DFT results

compound  symmetry  system  theory  remark  calculated minimum direct energy gap [eV]  experiment
As2 Ca1 Sr1 Zn1  Cmc2₁  (100)-plane biaxial strain: -0.8%  r²SCAN  -  1.175  -
B1 Ga2 P3  P3m1  uniaxial [0001] strain of +1.2%  r²SCAN  -  1.207  -
Al1 As2 B2 P1  Imm2  uniaxial [010] strain of +1%  AK13  -  2.282  -
Cu4 S6 Si1 Sn1  Cm  (001)-plane biaxial strain: -3.6%  DD-PBE0  -  1.172  unstrained Cu2Sn0.5Si0.5S3 (alloy, Cc): band gap 1.4 eV
Lu4InGaN6  P2/m  -  HSE  -  2.139  -
Cl6 Na1 Rb1 Te1  P312  uniaxial [1-100] strain of -3.6%  vdW-DF-cx  -  3.180  -
AgIn4AlSe8  P-42m  -  CAM-B3LYP  -  4.017  -
Hf1 S1 Se1  P3m1  (0001)-plane biaxial strain: -4.5%  GW (G0W0@r2SCAN)  -  2.037  -
C1 Ge1 Si2  I-42d  (001)-plane biaxial strain: -2.25%  r2SCAN0  -  2.143  -
Ba2 O5 Rb1 Ta1  Immm  (010)-plane biaxial strain: +1.6%  HSE  -  4.670  -
Pb3 S2 Se4 Sn3  C2  (010)-plane biaxial strain: +1%  HSE  -  0.370  -
Al1 B2 Ga1 In1 N5  Cm  (001)-plane biaxial strain: -1.6%  r²SCAN  -  2.391  -
AgGaSiSe4  I-4  on the lattice of AgInSiSe4  HSE  -  2.659  -
wurtzite BeTe  -  -  HSE  -  3.536  BeTe (F-43m): smallest direct gap 4.1 eV (298 K)
Cs1 K1 Rb1 Sb1  F-43m  -  HSE  -  1.531  -
Bi2 O1 Se2  C2/m  -  HSE06+D3(BJ)  -  1.340  -
chalcopyrite ZnSiN₂  -  (110)-plane biaxial strain: +1%  r2SCAN0  -  5.853  -
Nb1 O4 Sc1  I4₁/amd  -  r2SCAN0  -  6.275  Nb1 O4 Sc1 (monoclinic wolframite-type, P2/c): band gap 4.8 eV (powder, UV-vis diffuse reflectance)
Al1 O4 Sb1  I-4  -  DFT-LDA  -  3.181  -
Al2 In1 N3  Cc  -  HISS  -  4.085  -
Cs1 Na1 S1  P4/nmm  -  PBE0  -  4.484  -
Sr2CdI6  P-31m  at 3 GPa  HSE06+D3  -  3.092  -
hafnon (HfSiO₄)  -  -  WC  -  5.649  -
Al1 H1 O3 Sr2  I4mm  P = 12 GPa  v2-sregTM  -  4.528  -
Ga2 N3 Sc1  Imm2  -  DD-RSH-CAM  -  4.100  -
O1 Sr1  P4₂/mnm  at the lattice parameters of BaO  GW (G0W0@HSE06)  -  3.895  unstrained O1 Sr1 (phase not stated): smallest direct gap 5.79 eV (2 K, at X)
I1 Mg1 Sb1 Se2  C2/m  uniaxial [100] strain of +1.6%  r2SCAN+rVV10  -  1.557  -
Br5 Hf1 I1 Rb2  I4mm  -  r²SCAN  -  3.111  -
Hg1 Li2 Se2 Si1 Te2  Fmm2  -  HSE  -  1.360  -
α-Zn₂V₂O₇  -  (001)-plane biaxial strain: +2%  GGA-PBEsol  -  2.609  -
Li3NbS3Te  R3m  -1% biaxial strain in the (0001) plane  GGA-PBEsol  -  2.490  -
Si7 Sn1  P3m1  (0001)-plane biaxial strain: +3.6%  MS-B86bl  doubtful: the gap is so narrow that the bands may be crossed or inverted  0.059  -